Calculated properties

carbon dioxide [Pbcn] by r²SCAN+rVV10 → mean atomic volume 14 A^3/atom; vs experiment: CO2 (Pa-3): volume 14.82 Å³/atom (150 K, diffraction)